Simulation summary

1. wurtzite ZnSe [P6_3mc, hexagonal]: PBE+SOC calculated smallest direct gap 1.287 eV [lab value: band gap = 2.8 eV (wurtzite)]
2. rock-salt VO: DFT (r2SCAN) density of states at the Fermi level 1.158 states/eV per atom, mean Fermi velocity 4.271 10⁵ m/s
3. indium gallium aluminum oxide (In2GaAlO6) [Cm, monoclinic], +1% biaxial (100) strain at constant perpendicular cell length: DFT (PBE) mean distance to the nearest neighbour 1.938 Å, shortest distance from Ga to its first shell of neighbours 1.943 Å, longest distance from Ga to its first shell of neighbours 2.220 Å
4. SnWO5 [Pmc21], -0.8% biaxial strain in the (100) plane: MACE-MPA-0 (machine-learned potential) (remark: doubtful: it relaxed to a cell whose proportions differ from the given one's by over 8%) mean in-plane stress, positive in tension -0.395 GPa
5. lead zirconium titanium oxide (Pb2ZrTiO6) [Imm2, orthorhombic]: LAK energy of formation -2.76 eV per atom
6. gallium nitride (GaN), biaxially strained by +3.6% in the (0001) plane: DFT (PBEsol) (remark: without LO-TO splitting) top optical phonon 646 cm⁻¹ [lab value: unstrained GaN (P63mc): highest zone-centre phonon = 692 cm⁻¹ (300 K, inelastic x-ray scattering)]
7. ordered Mg0.5Zn0.5O [R-3m, rhombohedral]: DFT (LDA) (remark: without LO-TO splitting) top optical phonon 553 cm⁻¹
8. lithium niobium oxide (Li4NbO4) [I4/m, tetragonal], P = 4 GPa: r²SCAN+rVV10 density of states within about 0.2 eV of the Fermi level 0.028 states/eV per atom